Calculated properties

crystal  space group  method  result  measured
Ba2LaRuO6  R-3, rhombohedral  DFT-PBEsol  maximum site-projected spin moment 1.948 μ_B  Ba2LaRuO6 (P-1): ordered moment 1.96 μB (powder, for Ru, neutron diffraction)
VGe<sub>3</sub>O<sub>8</sub>  #71  hybrid DFT (HSE06)  maximum site-projected spin moment 1.004 μ_B; median photon energy of the optical transitions 10.59 eV  -